Q: What does rev-vdW-DF2 give for ClOV (space group Pmmn, orthorhombic) (under biaxial strain of -2.4% in the (001) plane)?
A: The electronic density of states near the Fermi level (within about 0.2 eV) is 0.849 states/eV per atom, the spin polarisation in the vicinity of the Fermi level is 100 %, the largest local magnetic moment (spin contribution) is 1.867 Bohr magnetons, the total energy per atom referenced to zero strain is 10.68 meV/atom and the mean in-plane stress (negative in compression) is -4.202 GPa.
As measured, unstrained ClOV (Pmmn) has an ordered moment of 1.3 μB (for V, 2 K, neutron powder diffraction).

Task: estimate the PET-OMAD-S (machine-learned potential) result for CuO (space group P42/mmc, tetragonal) (under biaxial strain of +1.5% in the (001) plane) (remark: without LO-TO splitting).
Answer: highest-frequency Γ mode without LO–TO splitting 534 cm⁻¹
In experiments on unstrained CuO (monoclinic (tenorite), C2/c), the highest zone-centre phonon is 625 cm⁻¹ (powder, 300 K, Raman spectroscopy).

Task: estimate the LDA result for Mn3NRh (space group Pm-3m, cubic) (6 GPa).
Answer: electronic density of states near the Fermi level (within about 0.2 eV) 1.198 states/eV per atom

Q: What does HSE06 give for a sheet of HfTiSe6 (on the lattice of HfTiS6)?
A: The calculated VBM–CBM gap is 0.0 eV.